BaCa2AlO4F [I4/mcm]
functional: SevenNet-0 (machine-learned potential)
average volume per atom: 13.8 Å^3/atom

Hf2Nb2Si3 [C2/m]
functional: GGA-PBEsol
average volume per atom: 17.4 Å^3/atom

HfAuSiAs [P4/nmm]
functional: SOGGA
average volume per atom: 17.1 Å^3/atom

ordered Hf0.5Ti0.5Te2 [P2/c]
functional: rVV10
average volume per atom: 29.7 Å^3/atom

Ta3NbAl12 [Im-3m]
functional: SevenNet-0 (machine-learned potential)
average volume per atom: 16.0 Å^3/atom

shandite-type Ni3In2Se2, under biaxial strain of -1% in the (0001) plane
functional: MACE-MPA-0 (machine-learned potential)
average volume per atom: 17.6 Å^3/atom

Ni3In [P63/mmc], spins ferromagnetic
functional: OFR2
average volume per atom: 12.5 Å^3/atom

Mo3TiS7Te [Pm]
functional: r²SCAN+D3(BJ)
average volume per atom: 19.0 Å^3/atom

Ta3WB3 [R3m], pressure: 12 GPa
functional: r²SCAN
average volume per atom: 12.3 Å^3/atom

ordered Ba0.5Sr0.5Ge2 [P2/m]
functional: SevenNet-0 (machine-learned potential)
average volume per atom: 27.6 Å^3/atom

InTe2 [P-3m1]
functional: r²SCAN
average volume per atom: 30.4 Å^3/atom

Mo4Pd5Pt3 [C2]
functional: PET-OMat-S (machine-learned potential)
average volume per atom: 15.2 Å^3/atom

carbon disulfide (CS2) [P63/mmc]
functional: LDA
average volume per atom: 12.9 Å^3/atom

PtPd7 [Cmmm], uniaxially strained by +1.5% along [001]
functional: PET-MAD-S 1.6 (machine-learned potential)
average volume per atom: 15.0 Å^3/atom

Ba2Ni2Pd2Sb3 [I-4m2]
functional: PET-OMat-S (machine-learned potential)
average volume per atom: 24.8 Å^3/atom

fluorite-type platinum dialuminide [Fm-3m], uniaxially strained by -1% along [111]
functional: r²SCAN
average volume per atom: 17.1 Å^3/atom
expt.: unstrained PtAl2 (Fm-3m): volume = 17.20 Å³/atom (diffraction)

ordered InTe0.5Se0.5 [Fmmm]
functional: SCAN+rVV10
average volume per atom: 30.1 Å^3/atom

alpha-NbPt3
functional: PET-MAD-S 1.6 (machine-learned potential)
average volume per atom: 15.7 Å^3/atom
expt.: NbPt3 (P21/m): volume = 15.35 Å³/atom (diffraction)

AlB2-type zirconium diboride [P6/mmm], uniaxially strained by -2% along [1-100]
functional: HSE
average volume per atom: 10.0 Å^3/atom
expt.: unstrained ZrB2 (P6/mmm): volume = 10.18 Å³/atom (diffraction)

YBO2Se [Cmc21], uniaxially strained by +2.4% along [010]
functional: SG4
average volume per atom: 19.4 Å^3/atom

LiLa2FeO6 [R-3]
functional: HSE
remark: not the ground state
average volume per atom: 11.2 Å^3/atom

YRu2Cd3 [P6/mmm], at 15 GPa
functional: r²SCAN
average volume per atom: 17.9 Å^3/atom

Ag6Cu [R-3]
functional: HSE
average volume per atom: 17.0 Å^3/atom

CaZnBiSb [I4/mmm]
functional: GGA-PBEsol
average volume per atom: 25.5 Å^3/atom